Computed values

formula & space group & system & theory & remark & result & experiment \\
\hline
ordered Mg₀.₅Cd₀.₅S & Pmc2₁ & - & PBEsol & - & Debye temperature from elastic constants 258.8 K & - \\
monochlorogermane & Cmc2₁ & at 1 GPa & r2SCAN+D3(BJ) & doubtful & directional harmonic mean hole mass ⟨1/mh*⟩⁻¹ 1.192 m_0 & - \\
BiSc3O6 & R-3 & - & PBEsol & - & lowest photon energy hν with α ≥ 10 μm⁻¹ 3.852 eV; R at 589 nm 17.84 %; real refractive index (589 nm) 2.463; imaginary part of the refractive index at 589 nm 0.000; real refractive index (193 nm) 2.147; imaginary part of the refractive index at 193 nm 1.609 & - \\
Mg₄NiSTe₄ & I-4 & - & PET-OMat-S (machine-learned potential) & - & c44 13.36 GPa; Hill-averaged Poisson ratio 0.398; longitudinal sound velocity vl (polycrystalline) 3.689 km s⁻¹; S-wave velocity of the polycrystalline material 1.522 km s⁻¹; Debye temperature from elastic constants 164.7 K & - \\
C₁₄H₄S₁₂ & P-1 & -2% (001) biaxial strain & rVV10 & - & volume 15 Å3/atom & unstrained C14H4S12 (P-1): volume 15.67 Å³/atom (292 K, diffraction) \\
C6H23N3NiO7Se & P-1 & - & vdW-DF-cx & - & maximum spin magnetic moment on a single atom 1.543 Bohr magnetons & - \\
RbCuCrTe₂ & I-4m2 & - & PBEsol+DMFT & - & long-time d-shell moment in the paramagnet (maximum over sites) 4.139 Bohr magnetons; max. instantaneous d moment 4.258 Bohr magnetons & - \\
disodium peroxide & P6₃/mmc & - & PBEsol & - & wavenumber of the lowest-lying optical phonon at the Brillouin zone centre (negative if imaginary) 96.58 cm^-1; average high-frequency dielectric constant 2.715; directionally averaged long-wavelength refractive index 1.648 & - \\
Ta₃MoW₂C₃ & P3m1 & - & PBEsol & - & volume 13 Å3/atom & - \\
TaPt₂SSe₅ & P3m1 & - & rVV10 & - & density of states within about 0.2 eV of the Fermi energy 0.304 states/eV per atom; Voigt–Reuss–Hill shear modulus 25.72 GPa; polycrystalline Young's modulus (Hill) 64.95 GPa; c11 136.7 GPa; c12 42.84 GPa; c13 25.65 GPa & - \\
CuAuAl₂Se₄ & I-4 & at 2 GPa & r²SCAN & - & directional harmonic mean hole mass ⟨1/mh*⟩⁻¹ 0.481 m_0 & - \\
TiSi₄C₅ & R3m & [1-100] axis strained uniaxially by +1% & PBEsol & - & volume 11 Å3/atom & - \\
ZnAl₂SnN₄ & Pm & +1% (001) biaxial strain & PET-MAD-S 1.6 (machine-learned potential) & - & volume 12 Å3/atom & - \\
Ti4TaC5 & I4/m & - & HSE06 & - & volume 10 Å3/atom & - \\
MgCu₂SiSSe₃ & Cm & - & HSE06 & - & shortest Cu–neighbor distance in the first coordination shell 2.306 Å; maximum first-shell Cu–neighbour separation r_max 2.449 Å & - \\
PtAl₄Ge & P4/mmm & - & HSE06 & - & density of states within about 0.2 eV of the Fermi energy 0.145 states/eV per atom & - \\
Pb₅SnZnSe₇ & R3m & [0001] axis strained uniaxially by -1% & PBEsol & - & volume 26 Å3/atom & - \\
PtIrGeSi & Pm & +0.75% biaxial strain in the (010) plane & r²SCAN & - & density of states within about 0.2 eV of the Fermi energy 0.152 states/eV per atom; energy relative to the unstrained structure 1.702 meV atom⁻¹; average in-plane normal stress (+ tensile, − compressive) 2.410 GPa & - \\
tetragonal strontium tin oxide & - & at 6 GPa & HSE06 & - & volume strain εV -3.384 % & - \\
Nb₄AlC₂ & R-3m & - & PBEsol & - & density of states within about 0.2 eV of the Fermi energy 0.489 states/eV per atom; Voigt–Reuss–Hill shear modulus 94.60 GPa; polycrystalline Young's modulus (Hill) 244.8 GPa; c11 365.4 GPa; c12 119.2 GPa; c13 121.7 GPa & - \\
CoAu7 & Fm-3m & - & r²SCAN & not the ground state & wavenumber of the lowest-lying optical phonon at the Brillouin zone centre (negative if imaginary) 37.60 cm^-1 & - \\
Ti₂Mo₅ & R-3m & - & RPA@r2SCAN & - & ΔEf -0.1 eV per atom & - \\
zinc telluride & - & - & LDA & - & directional harmonic mean hole mass ⟨1/mh*⟩⁻¹ 0.181 m_0; Voigt–Reuss–Hill shear modulus 25.96 GPa; polycrystalline Young's modulus (Hill) 67.43 GPa; c11 78.32 GPa; c12 44.66 GPa & hole mass 0.6 m_e (zincblende), shear modulus 23.5 GPa, Young's modulus 61 GPa (literature aggregate value), C11 71.34 GPa (cubic, single crystal, 298 K, constant E), C12 40.78 GPa (cubic, single crystal, 298 K, constant E) \\
PuGe & Pnma & - & HSE06 & - & density of states within about 0.2 eV of the Fermi energy 0.292 states/eV per atom; spin polarization near EF 9.77 %; maximum spin magnetic moment on a single atom 5.018 Bohr magnetons & - \\